Formula	Symmetry	Case	experiment	Theory	Remark	Result
AlTi$_4$C$_2$Se	P$\bar{6}$m2, No. 187	-	-	PBEsol+DMFT	-	max. long-lived d moment (PM state) 0.054 μ_B; max. instantaneous d moment 1.556 μ_B; quasiparticle mass renormalisation 1.114
AlTiBr$_6$	R$\bar{3}$, No. 148	-	-	r²SCAN+D3(BJ)	-	magnetic moment per atom 0.12 μB/atom
TaMo3Ru10Co2	I4/mmm	at 5 GPa	-	r²SCAN	-	relative volume variation -1.563 %
Au$_3$NiCa$_4$	Pmm2, No. 25	on the lattice of Ca4NiCu3	-	r²SCAN	-	theoretical band gap 0.00 eV
Mg4Pt3Cd	P4/mmm	-	-	r²SCAN	-	V/N 16.5 Å3/atom
Sn$_2$ZnCdNa$_4$	C2/m, No. 12	-	-	PBEsol	-	V/N 26.6 Å3/atom
hexagonal InNi$_3$	-	-	-	CHGNet 0.3.0 (machine-learned potential)	-	V/N 13.0 Å3/atom
PtGe$_4$	P3$_1$21, No. 152	-	-	SevenNet-0 (machine-learned potential)	-	V/N 18.6 Å3/atom
indium beta-alumina (Al$_{11}$InO$_{17}$)	-	-1% biaxial strain in the (10-10) plane	unstrained Al11InO17 (beta alumina, P63/mmc): a = 5.599, c = 22.9 Å (ideal formula; beta alumina normally has excess cation)	r²SCAN	-	c lattice constant 22.63 Å; density 3.713 g/cc; mean nearest-neighbour (NN) spacing 1.822 Å; shortest Al nearest-neighbour distance 1.692 Å; longest Al–neighbour distance in the first coordination sphere 2.046 Å; strain perpendicular to the (10$\bar{1}$0) plane 0.615 %
BaAl2GeO6	R-3	-	-	HSE06	-	theoretical band gap 5.64 eV
Pt$_8$Zr	I4/mmm, No. 139	-	-	PBEsol	-	formation energy from the elements -0.51 eV per atom
SnAl$_2$SrO$_6$	R32, No. 155	-	-	HSE06	-	theoretical band gap 2.10 eV
MgCd3SeTe3	Amm2	-	-	PET-MAD-S 1.6 (machine-learned potential)	without LO-TO splitting	highest phonon wavenumber at q = 0 (without LO–TO splitting) 265 cm^-1
Au$_4$Pd	Immm, No. 71	-	-	HSEsol	-	V/N 16.4 Å3/atom
Ca$_2$N	R$\bar{3}$m, No. 166	-	-	LDA	-	average DOS within approximately ±0.2 eV of the Fermi level 0.306 states/eV per atom; mean Fermi speed 4.515 10⁵ m/s
Ga4TeSeS2	-	sheet, +1.5% uniaxial strain along a shortest lattice vector, other dimensions held	-	HSE06+D3(BJ)	-	theoretical lowest direct bandgap 2.443 eV
WC-type ZrTe	-	-1.5% uniaxial strain along [1-100]	unstrained ZrTe (P-6m2): volume = 23.68 Å³/atom (diffraction)	PBEsol	-	V/N 23.3 Å3/atom
SrNaSbCl$_6$	P312, No. 149	on the lattice of NaCaSbCl6	-	PBEsol	-	c$_{13}$ 18.06 GPa; c$_{33}$ 25.33 GPa; c$_{44}$ 8.85 GPa; ν (Hill average) 0.362; longitudinal sound velocity v$_l$ (polycrystalline) 3.368 km/s; aggregate shear-wave velocity V$_S$ 1.565 km/s
C49 HfGe$_2$	-	-	-	SevenNet-0 (machine-learned potential)	-	formation energy from the elements -0.50 eV per atom
Pb3MoO6	C2/m	-2% biaxial strain in the (001) plane	-	PET-MAD-S 1.6 (machine-learned potential)	-	ΔE vs. the undeformed cell 5.119 meV/atom; mean biaxial stress (tension positive) -2.746 GPa
K2NiF4-type Ca$_2$GeO$_4$	-	-0.75% biaxial strain in the (100) plane	unstrained Ca2GeO4 (Pnma): volume = 14.46 Å³/atom (295 K, diffraction)	r²SCAN	-	V/N 11.6 Å3/atom
AgCrRh2	P4/mmm	on the lattice of MgCrRh2	-	r²SCAN-L	-	magnetic moment per atom 0.49 μB/atom
In$_4$CuIrBa$_2$	Amm2, No. 38	-	-	PBEsol	-	average DOS within approximately ±0.2 eV of the Fermi level 0.529 states/eV per atom
NiZnC4N4	P42/mcm	at 9 GPa	-	HSE06	-	theoretical band gap 4.65 eV
N	P63/mmc	at 1 GPa	-	HSE06+D3	-	V/N 18.5 Å3/atom
Cd4HgSeTe4	I4mm	-	-	LDA	-	average DOS within approximately ±0.2 eV of the Fermi level 0.423 states/eV per atom
Se	P2$_1$, No. 4	-	Se (gray, P3121): density = 4.809 g/cm³ (298 K)	rev-vdW-DF2	-	b 6.363 Å; density 4.851 g/cc; mean nearest-neighbour (NN) spacing 2.409 Å; β (conventional cell) 90.97 deg
RhNaF6	R-3	+1% (0001) biaxial strain	-	WC	-	magnetic moment per atom 0.25 μB/atom
Gadox (Gd$_2$O$_2$S)	-	+2.25% biaxial strain in the (11-20) plane	unstrained Gd2O2S (P-3m1): ordered moment = 6.78 μB (powder, for Gd, 1.8 K, magnetisation plateau above 12 T)	r²SCAN	-	largest local magnetic moment (spin contribution) 6.754 μ_B
CoCu$_2$SiSe$_4$	Pmn2$_1$, No. 31	-	-	PBEsol	not the ground state	formation energy from the elements -0.20 eV per atom
Ni$_3$P$_2$	P$\bar{4}$m2, No. 115	+2% uniaxial strain along [100]	-	LDA	-	average DOS within approximately ±0.2 eV of the Fermi level 0.743 states/eV per atom
Pt2Mo-type Ni$_2$V	-	+2.4% biaxial strain in the (001) plane	-	optB86b-vdW	-	average DOS within approximately ±0.2 eV of the Fermi level 0.933 states/eV per atom; mean Fermi speed 3.307 10⁵ m/s